Simulation summary

When B4 MgS ((0001) biaxial strain, ε = -0.8%) is calculated with PBEsol, the strain along the (0001) plane normal is 0.875 %.
When ordered W0.5Mo0.5O3 (P4mm, No. 99) ((001) biaxial strain, ε = -2.4%) is calculated with PBE, the total energy per atom referenced to zero strain is 17.16 meV per atom and the average in-plane stress (tensile positive) is -7.025 GPa.
We ran PBEsol on L12 MnPt3 (Pm-3m, No. 221) (6 GPa) and found that its net spin moment is 1.04 μB per atom. Experiment gives MnPt3 (Cu3Au type, Pm-3m) at ambient pressure a saturation moment per atom of 1.03 μB (77 K).
When Cr2HfCN2 (P3m1, No. 156) is calculated with SevenNet-l3i5 (machine-learned potential), the ΔH_f is -0.63 eV/atom.
We ran PBEsol on Al5Cl9 (R-3c, No. 167) (6 GPa) and found that its V/N is 19.4 Å^3/atom.
When Ga2AlAs3 (P3m1, No. 156) (uniaxial strain ε = -1% along [11-20]) is calculated with PBE, the calculated E_g is 0.69 eV.
We ran PBE on 10H-ZnS ((10-10) biaxial strain, ε = -3%) and found that its V/N is 19.5 Å^3/atom. Experimentally, unstrained ZnS (10-layer polytype, P63mc) has a volume of 19.76 Å³/atom (diffraction).
We ran LAK on wurtzite CdSe (P63mc) and found that its V/N is 30.5 Å^3/atom. Experiment gives it a volume of 28.05 Å³/atom (diffraction).
When YScTa2O8 (P2, No. 3) ((001) biaxial strain, ε_∥ = +1.5%, ε_⊥ = 0) is calculated with GW (G0W0 from PBE), the calculated minimum vertical band gap is 5.891 eV.
When a 2D sheet of CdI2 is calculated with PBEsol+D3, the softest optical mode frequency at q = 0 (negative if unstable) is 58.00 cm-1.
We ran PBEsol on K3ZnH5 (I4/mcm, No. 140) and found that its V/N is 16.5 Å^3/atom. Measurements on it find a volume of 17.83 Å³/atom (diffraction).
When trigonal Se (P3221, No. 154) (uniaxial strain ε = -3% along [1-100]) is calculated with PBE+D3(BJ), the softest optical mode frequency at q = 0 (negative if unstable) is 127.2 cm-1.
We ran PBE on MgAuP (Pnma) and found that its V/N is 17.9 Å^3/atom.
When HfZrO4 (Pc) (-3% biaxial strain in the (001) plane) is calculated with PBE, the average electron effective mass is 1.87 m_e.
We ran WC on ordered Zr0.25Ti0.75Si (Pmmm, No. 47) and found that its calculated E_g is 0.00 eV.
We ran PBEsol on LiInO2 (R-3m) (-1.5% uniaxial strain along [0001]) and found that its mean transverse normal strain is 0.208 %.
We ran AM05 on Ir5Ni3Ge4 (Pmm2) (remark: doubtful: it includes the strain energy of another functional's geometry) and found that its ΔH_f is -0.13 eV/atom.
We ran r2SCAN on Sr2HfNbO6 (P4/mmm, No. 123) (5 GPa) and found that its density of states within about 0.2 eV of the Fermi energy is 0.226 states/eV per atom.
When TaW3 (Fm-3m, No. 225) is calculated with PBEsol, the density of states within about 0.2 eV of the Fermi energy is 0.388 states/eV per atom and the ⟨v_F⟩ is 7.756 10⁵ m/s.
When cuprite (Cu2O) ((001) biaxial strain, ε = -0.75%) is calculated with rigid-ion Morse (force field), the total energy per atom referenced to zero strain is -0.113 meV per atom and the average in-plane stress (tensile positive) is 0.182 GPa.
When anduoite (RuAs2) (uniaxial strain ε = +1.5% along [010]) is calculated with RPBE, the calculated E_g is 0.43 eV. Experimentally, unstrained RuAs2 (Pnnm) has a band gap of 0.8 eV.
We ran EAM (force field) on Fe2PtNi (Pmm2, No. 25) and found that its Voigt–Reuss–Hill shear modulus is 44.75 GPa, its polycrystalline Young's modulus (Hill) is 123.7 GPa, its polycrystalline Poisson's ratio ν (Hill average) is 0.382, its longitudinal wave velocity of the polycrystalline aggregate is 4.256 km/s, its v_t (polycrystal) is 1.861 km/s and its Debye temperature from elastic wave velocities is 275.3 K.
When Ta2CrAg2 (Fmmm, No. 69) (7.5 GPa) is calculated with PBEsol, the density of states within about 0.2 eV of the Fermi energy is 0.825 states/eV per atom, the spin polarisation near the Fermi level is 16.34 % and the largest local magnetic moment (spin contribution) is 3.106 μ_B.
When Pb2CO3Br2 (P4/mbm, No. 127) (5 GPa) is calculated with PBEsol, the hole effective mass m_h* harmonically averaged over directions is 0.690 m_e.